Calculated properties

[HSE] wurtz-stannite Cu₂S₄SiZn: average volume per atom = 18.3 Å3/atom; vs measured: volume 18.26 Å³/atom (296 K, diffraction)
[GGA-PBEsol] Al₂Ru₃Si in P2/m, no. 10: average volume per atom = 12.8 Å3/atom
[GGA-PBEsol] BaBiCdF in P4/nmm, no. 129: average volume per atom = 25.8 Å3/atom
[r2SCAN+rVV10] GeMn₃ in Fm3̄m, no. 225 (remark: doubtful: the cells may be in different spin or electronic states, so their differences needn't come from the stated change): average volume per atom = 13.8 Å3/atom
[GGA-PBEsol] Ag₂Au₂Sn in C2/c, no. 15: average volume per atom = 18.0 Å3/atom
[MACE-MPA-0 (machine-learned potential)] Rh₂SrZn₂ in I4/mmm, no. 139: average volume per atom = 19.8 Å3/atom
[GGA-PBEsol] Al₃Ge₂NbO₁₄Sr₃ in P321, no. 150: average volume per atom = 13.1 Å3/atom
[HSE] Li₂O₃Ta in C2/m, no. 12: average volume per atom = 9.5 Å3/atom
[GGA-PBEsol] ordered LiMg₀.₅Cd₁.₅ScTe₄ in C2, no. 5: average volume per atom = 33.3 Å3/atom
[r²SCAN] ordered CuInTe₀.₂₅Se₀.₇₅S in P1, no. 1: average volume per atom = 23.5 Å3/atom
[GGA-PBEsol] Zr4Cu4Si3GeAs4 in I-42m: average volume per atom = 15.9 Å3/atom
[HISS] InS in I4/mcm: average volume per atom = 25.5 Å3/atom; vs measured: InS (Pnnm): volume 23.29 Å³/atom (diffraction)
[PET-OMat-S (machine-learned potential)] ordered LaAs₀.₅Sb₀.₅ in P4/mmm, no. 123: average volume per atom = 32.5 Å3/atom
[GGA-PBEsol] CaCuIn in P6̄2m, no. 189: average volume per atom = 21.4 Å3/atom
[GGA-PBEsol] ordered In₀.₇₅Ga₀.₂₅Sb in Fmm2, no. 42: average volume per atom = 33.0 Å3/atom
[r2SCAN+SOC] Li₆O₆U in R3̄m, no. 166: average volume per atom = 11.4 Å3/atom; vs measured: volume 11.35 Å³/atom (diffraction)
[GGA-PBEsol] scheelite-type O₄VY: average volume per atom = 11.6 Å3/atom; vs measured: O4VY (I41/amd): volume 13.28 Å³/atom (diffraction)
[r²SCAN] CoFe₆Mn₂ in R3̄, no. 148 (remark: doubtful: the cell isn't fully relaxed): average volume per atom = 11.3 Å3/atom
[r²SCAN] AlAu₂MgZn in P3m1, no. 156: average volume per atom = 17.9 Å3/atom
[SG4] ordered In₀.₅Ga₀.₁Al₀.₄P₀.₆Sb₀.₄ in Cm, no. 8: average volume per atom = 26.0 Å3/atom
[PBEsol+D4] ordered MgSe₀.₅Te₀.₅ in R3̄m, no. 166: average volume per atom = 22.5 Å3/atom
[optPBE-vdW] ordered Mg₀.₁Cd₀.₁Hg₀.₈S₀.₈Se₀.₂ in C2, no. 5: average volume per atom = 27.6 Å3/atom
[r2SCAN+rVV10] Cl₆IrMn in C2, no. 5: average volume per atom = 22.4 Å3/atom
[r²SCAN] NiPd₂ in I4/mmm, no. 139: average volume per atom = 13.6 Å3/atom
[GGA-PBEsol] Pd₂RhV₂ in I4/mmm, no. 139: average volume per atom = 13.6 Å3/atom
[GGA-PBEsol] Ag₃Ti₂ in I4/mmm, no. 139: average volume per atom = 16.6 Å3/atom
[PET-MAD-S 1.6 (machine-learned potential)] Nb4Rh4AsP3 in Pm: average volume per atom = 14.6 Å3/atom
[GGA-PBEsol] ordered Hg₀.₅Zn₀.₅Se₀.₁₂₅S₀.₁₂₅Te₀.₇₅ in P1, no. 1: average volume per atom = 29.3 Å3/atom
[r²SCAN] CoPd2Ni5 in C2/m: average volume per atom = 11.9 Å3/atom
[GGA-PBEsol] ordered In₀.₆Al₀.₄P₀.₈As₀.₂ in Cm, no. 8: average volume per atom = 23.8 Å3/atom
[r²SCAN] CuBS2 in I-42d: average volume per atom = 14.0 Å3/atom
[GGA-PBEsol] Pb₂Si₂Y₃ in P1̄, no. 2: average volume per atom = 23.9 Å3/atom